First-principles data

Q: What does DFT (PBEsol) give for monoclinic HfW₂Si₆ in C2/m?
A: The average volume per atom is 14.2 A^3/atom.

Task: estimate the DFT (PBE) result for tetragonal TaNb₂W₄Al in P4/mmm (+2.4% biaxial strain in the (110) plane).
Answer: average volume per atom 17.1 A^3/atom

Task: estimate the DFT (PBE) result for monoclinic ordered Ba₀.₅Ca₀.₅Sb₂ in Pm.
Answer: formation energy from the elements -0.66 eV/atom

Q: What does HSE06@PBE give for monoclinic Ba₈NBi₄F in C2/m (remark: doubtful: the step to a band edge, which was taken from another method's bands, may not hold here)?
A: The calculated E_gap is 1.04 eV.

Task: estimate the DFT (LDA) result for tetragonal CsCu₄Se₃ in P4/mmm (on the lattice of CsAu4Se3).
Answer: calculated E_gap 0.00 eV

Q: What does DFT (PBEsol) give for SrMgHfTiO6 in Pmm2 (remark: doubtful)?
A: The hole eff. mass (directional harmonic avg.) is 1.681 m0.

Task: estimate the DFT (PBEsol) result for ZnO in P42/mnm (at 4.5 GPa) (remark: without LO-TO splitting).
Answer: top zone-centre optical mode 593 cm⁻¹
In experiments on ZnO (P63mc), the highest zone-centre phonon is 552 cm⁻¹ (the silent B1 mode, at 10 K, by inelastic neutron scattering, on a single crystal).

Q: What does DFT (PBEsol) give for Li2TaNbO6 in R-3 (remark: doubtful)?
A: The hole eff. mass (directional harmonic avg.) is 1.676 m0.

Q: What does PET-OMat-S+D3(BJ) (machine-learned potential) give for trigonal ordered In₀.₅Ga₀.₅Se in P-3m1 (remark: without LO-TO splitting)?
A: The top zone-centre optical mode is 260 cm⁻¹.

Task: estimate the DFT (PBEsol) result for an ultrathin sheet of Sr₂CuO₂I₂ (-0.5% biaxial strain in its plane) (remark: doubtful).
Answer: density of states within about 0.2 eV of the Fermi energy 0.185 states/eV per atom

Q: What does vdW-DF2 give for O3-nickel dioxide (started as R-3m)?
A: The formation energy from the elements is -0.91 eV/atom.

Q: What does CHGNet 0.3.0 (machine-learned potential) give for tetragonal La₂IrIn₈ in P4/mmm (+1.2% biaxial strain in the (001) plane)?
A: The E_strain is 0.659 meV/atom and the average of the two in-plane principal stresses (tension taken as positive) is 0.337 GPa.